First-principles data

With r²SCAN, we obtain for monoclinic Li2AgPaS4 in P2/m a cell volume per atom of 19.7 Å^3/atom.

With r²SCAN, we obtain for hexagonal Y3PtAl3Si2 in P-62m a cell volume per atom of 19.4 Å^3/atom.

Calculations on orthorhombic Na3GaAs2 in Ibam with r2SCAN+rVV10 yield a cell volume per atom of 23.7 Å^3/atom.

With r²SCAN, we obtain for monoclinic HfZrFeGe2 in C2/m a cell volume per atom of 17.0 Å^3/atom.

With r²SCAN, we obtain for monoclinic Na4MnGe2Se6 in C2 a cell volume per atom of 24.2 Å^3/atom.

With r²SCAN, we obtain for rhombohedral Sr2LaIr9 in R-3m a cell volume per atom of 18.6 Å^3/atom.

With r²SCAN, we obtain for rhombohedral Pb3V2O8 in R-3m a cell volume per atom of 14.5 Å^3/atom. Experimentally, it has a volume of 16.27 Å³/atom (diffraction).

Calculations on trigonal SrPuIrO6 in P-31c with r2SCAN+U yield a cell volume per atom of 15.2 Å^3/atom.

Calculations on Li4FeNbPo2O12 in P1 with r²SCAN yield a cell volume per atom of 10.8 Å^3/atom.

Calculations on orthorhombic SrTeSe3 in Pnma with r2SCAN+rVV10 yield a cell volume per atom of 29.5 Å^3/atom.

With r2SCAN+rVV10, we obtain for monoclinic ordered Y3SbTe1.5S0.5 in C2/m a cell volume per atom of 27.9 Å^3/atom.

With r²SCAN, we obtain for tetragonal PdPt5Cu4 in P4/mmm a cell volume per atom of 13.8 Å^3/atom.

With r²SCAN, we obtain for orthorhombic SrCaCu in Cmcm a cell volume per atom of 33.9 Å^3/atom.

With r²SCAN, we obtain for orthorhombic V12FePt3 in Pmmm a cell volume per atom of 13.4 Å^3/atom.

Calculations on tetragonal K2NaIrCl6 in I4/m with r2SCAN+rVV10 yield a cell volume per atom of 24.4 Å^3/atom.

With r2SCAN+rVV10, we obtain for cubic Pd3TiSe4 in P-43m a cell volume per atom of 23.8 Å^3/atom.

With r²SCAN, we obtain for rhombohedral Zr3Pd2Al7 in R-3m a cell volume per atom of 16.9 Å^3/atom.

With r²SCAN, we obtain for monoclinic HfPd5 in C2/m a cell volume per atom of 15.6 Å^3/atom.

With r²SCAN, we obtain for monoclinic K2Sc(CO3)(PO4) in P21/m a cell volume per atom of 15.7 Å^3/atom.

With r²SCAN, we obtain for orthorhombic MgCo2Ga3 in Cmcm a cell volume per atom of 15.3 Å^3/atom.

Calculations on monoclinic HfSnSi2O7 in C2 with r²SCAN yield a cell volume per atom of 12.7 Å^3/atom.

With r²SCAN, we obtain for tetragonal Mn5Co4Ru in P4/mmm a cell volume per atom of 11.9 Å^3/atom.

With r²SCAN, we obtain for Mg2MnAl3 in Cmcm a cell volume per atom of 17.2 Å^3/atom.

Calculations on orthorhombic MgZnAl in Pnma with r²SCAN yield a cell volume per atom of 17.6 Å^3/atom.

Calculations on orthorhombic ordered YAs0.75P0.25 in Cmmm with r²SCAN yield a cell volume per atom of 24.3 Å^3/atom.

With r²SCAN, we obtain for Zn2Al2Sn in I4/mmm a cell volume per atom of 18.5 Å^3/atom.

With r2SCAN+U, we obtain for triclinic LiNp4O12 in P-1 a cell volume per atom of 15.4 Å^3/atom.

With r2SCAN+rVV10, we obtain for monoclinic C8H2O4Br4 in C2/m a cell volume per atom of 16.2 Å^3/atom. Experiment gives it a volume of 16.09 Å³/atom (293 K, diffraction).

Calculations on monoclinic Ba3O2At2 in C2/m with r2SCAN+rVV10 yield a cell volume per atom of 33.5 Å^3/atom.

With r²SCAN, we obtain for cubic HfCoRuSn in F-43m a cell volume per atom of 16.0 Å^3/atom.

Calculations on trigonal MnPaSbO6 in P-31c with r2SCAN+U yield a cell volume per atom of 13.3 Å^3/atom.

With r²SCAN, we obtain for TiAu2Zn in Fm-3m a cell volume per atom of 16.2 Å^3/atom.